- silver aluminum ditelluride (space group No. 164), (0001)-plane biaxial strain: -1.5%: GGA-PBE volume 25.0 Å³/atom [observed: unstrained AgAlTe2 (I-42d): volume = 29.31 Å³/atom (diffraction)]
- W3VS8 (space group No. 187): rev-vdW-DF2 (remark: doubtful: it includes the strain energy of another functional's geometry) ΔHf -0.98 eV atom⁻¹